Calculated properties

When Er (P63/mmc) is measured, the band gap is 0 eV (a metal, no gap). At the WC level, hcp Er (remark: not the ground state) shows a calculated band gap E_g of 0.0 eV. At the GGA-PBEsol level, NaPb [P4/mmm] shows a lowest Γ-point phonon frequency excluding acoustic modes (imaginary reported as negative) of 114.7 cm-1. According to r²SCAN, ordered ScIn0.5Al0.5O3 [R3] (pressurized to 2 GPa) has a total (electronic + ionic) dielectric constant of 15. According to PET-OMAD-S (machine-learned potential), α-Ge3N4 (uniaxial [1-100] strain of -2.25%) has a total energy per atom referenced to zero strain of 4.463 meV atom⁻¹ and a uniaxial stress (tension positive) of -5.012 GPa. According to GGA-PBEsol, PbBe3O4 [P-62c] has an average electron effective mass of 1.62 m_e. According to GGA-PBE, Sn2CdSeTe2 [P3m1] has a c44 of 20.28 GPa, a Voigt-Reuss-Hill Poisson ratio ν_VRH of 0.317, a longitudinal acoustic velocity (polycrystalline average) of 3.220 km s⁻¹, an aggregate shear-wave velocity V_S of 1.668 km s⁻¹ and a Debye temperature derived from elastic moduli of 178.8 K. Experimentally, AlTaO4 (C2/m) has a volume of 11.73 Å³/atom (diffraction). According to PET-OMAD-S (machine-learned potential), AlTaO4 [Cmmm] has a mean atomic volume of 10 Å^3/atom. According to MACE-MPA-0 (machine-learned potential), Pd5InAs [P4/mmm] (+2% isotropic strain within the (001) plane) has a mean atomic volume of 17 Å^3/atom. According to GGA-PBEsol, Sr2Cu3O4Br2 [I4/mmm] (uniaxial [001] strain of -1%) has a net spin moment of 0.1 Bohr magnetons per atom. At the GGA-PBE level, LuTaO4 [P-4m2] (remark: doubtful) shows a formation energy of -3.0 eV atom⁻¹. According to GGA-PBE, ordered Sn0.25Si0.75O2 [Cmmm] has a theoretical density of 5.032 g/cm^3 and an average nearest-neighbor distance of 1.820 Å. According to GGA-PBE, YScIn2N4 [Fmmm] (uniaxial [010] strain of -1.5%) has a length of lattice vector a of 6.693 Å, a b-axis length of 9.400 Å, a lattice parameter c of 13.28 Å, a theoretical density of 6.671 g/cm^3, an average nearest-neighbor distance of 2.313 Å and a distance from nitrogen to the closest atom in its first coordination shell of 2.259 Å. At the GGA-PBE level, Pb3S2Se [I4/mmm] shows a length of lattice vector a of 4.302 Å, a lattice parameter c of 18.23 Å, a theoretical density of 7.528 g/cm^3, an average nearest-neighbor distance of 2.995 Å, a distance from selenium to the closest atom in its first coordination shell of 3.042 Å and a longest Se–neighbour distance in the first coordination sphere of 3.100 Å. At the GGA-PBE level, AgAl5Te8 [F-43m] shows a mean atomic volume of 29 Å^3/atom. When unstrained HfN (NaCl type, Fm-3m) is measured, the Young's modulus is 464 GPa. When unstrained HfN (cubic, Fm-3m) is measured, the shear modulus is 202 GPa and the Poisson's ratio is 0.25. At the PET-MAD-S 1.6 (machine-learned potential) level, HfN [Fm-3m] (keeping the TiN lattice) shows a G_H of 205.3 GPa, a Young's modulus (Voigt–Reuss–Hill average) of 547.8 GPa, a c11 of 1257 GPa, a c12 of 196.8 GPa, a c44 of 95.15 GPa and a Voigt-Reuss-Hill Poisson ratio ν_VRH of 0.334. At the PBE+D3(BJ) level, CsBrF6 [R-3] (uniaxial [0001] strain of -2.25%) shows a calculated band gap E_g of 4.0 eV. According to SevenNet-l3i5 (machine-learned potential), TlAlSSe [R3m] has a lowest Γ-point phonon frequency excluding acoustic modes (imaginary reported as negative) of 32.71 cm-1. At the PET-OMAD-S (machine-learned potential) level, PtHgPb [Imma] shows a mean atomic volume of 22 Å^3/atom. At the PET-OMAD-S (machine-learned potential) level, ordered Ga0.5Al0.5Sb [R3m] (-1.2% isotropic strain within the (0001) plane) shows a mean atomic volume of 28 Å^3/atom. When unstrained BaFeO3 (cubic perovskite, Pm-3m) is measured, the saturation moment per atom is 0.7 μB (powder, in a saturating field, magnetisation). At the LDA level, BaFeO3 [Pm-3m] (keeping the SrFeO3 lattice) shows a net spin moment of 0.7 Bohr magnetons per atom. At the LDA level, PbCd2SeTe2 [Imm2] (pressurized to 4 GPa) shows a calculated band gap E_g of 1.0 eV. At the SevenNet-l3i5 (machine-learned potential) level, FeCoNi2B2 [Fmm2] (applied [100]–[010] shear of +1.5%) shows a total energy per atom referenced to zero strain of 0.599 meV atom⁻¹ and a tangential stress of 1.464 GPa. At the r²SCAN level, NaBiHf2O6 [P4/mmm] (pressurized to 10 GPa) shows a length of lattice vector a of 3.984 Å, a lattice parameter c of 8.075 Å, a theoretical density of 8.875 g/cm^3, an average nearest-neighbor distance of 2.154 Å, a distance from hafnium to the closest atom in its first coordination shell of 1.986 Å and a longest Hf–neighbour distance in the first coordination sphere of 2.051 Å. At the HSE06@PBE level, an atomically thin sheet of H2CdO2 (biaxial in-plane strain ε = +1%) shows a CBM depth below vacuum of 1.9 eV.